Calculated properties

r²SCAN run on 2H-silver finished: lowest optical phonon frequency at Γ (imaginary shown as negative) = 68.98 cm⁻¹
MACE-MPA-0 (machine-learned potential) run on PbGe2SeTe2 (P3m1) finished: bulk modulus = 29 GPa
LDA run on titanium dioxide (anatase) finished: mean atomic volume = 11 Å³/atom [lab value: volume 11.36 Å³/atom (diffraction)]
GGA-PBEsol run on Mg2Cd4Se3Te3 (P3m1), -0.8% uniaxial strain along [11-20] finished: mean atomic volume = 30 Å³/atom
GGA-PBE run on Ta₃Nb₃Ge₂ (R32) finished: mean atomic volume = 17 Å³/atom
PBE+U run on ScBi₂FeO₆ (R3), +1% biaxial strain in the (0001) plane finished: hole effective mass mh* harmonically averaged over directions = 1.676 mₑ, maximum spin magnetic moment on a single atom = 4.239 Bohr magnetons
GGA-PBE run on WN2 (P-6m2), +2% uniaxial strain along [1-100], other dimensions held (remark: without LO-TO splitting) finished: highest phonon wavenumber at q = 0 (without LO–TO splitting) = 1026 cm⁻¹
r²SCAN run on Ga6TeSe3S2, sheet (remark: doubtful) finished: E_vac − E_CBM = 3.8 eV
SevenNet-0 (machine-learned potential) run on Ga (Cmce), +1% biaxial strain in the (100) plane, other dimensions held (remark: doubtful: it relaxed to a cell whose proportions differ from the given one's by over 8%) finished: ΔE vs. the undeformed cell = 0.948 meV/atom, mean in-plane stress (negative in compression) = 0.747 GPa
GGA-PBEsol run on low quartz (silica), at 3 GPa finished: εs = 5 [lab value: SiO2 (quartz, P3121) at ambient pressure: static permittivity 4.34]
GGA-PBEsol run on Mg₅ZnO₆ (C2/m), +1.2% biaxial strain in the (001) plane finished: ΔE vs. the undeformed cell = 2.419 meV/atom, mean in-plane stress (negative in compression) = 3.602 GPa
r²SCAN run on TiGe3O8 (C2/m), -1% biaxial strain in the (010) plane finished: longest O–X distance (X = first-shell neighbor) = 1.952 angstrom, strain perpendicular to the (010) plane = 0.673 %
BLYP run on Al₃Cu₂ (P3̄m1) finished: theoretical energy gap = 0.0 eV
EAM (force field) run on FeCoPtNi (Pmmm), +1.5% biaxial strain in the (001) plane, other dimensions held finished: ΔE vs. the undeformed cell = 6.031 meV/atom, mean in-plane stress (negative in compression) = 5.316 GPa
GGA-PBEsol run on indium(I) selenide (I4/mmm) finished: mean atomic volume = 30 Å³/atom
GGA-PBE run on antiperovskite Cr₃GaN, -3.6% biaxial strain in the (001) plane, other dimensions held finished: lowest optical phonon frequency at Γ (imaginary shown as negative) = 106.6 cm⁻¹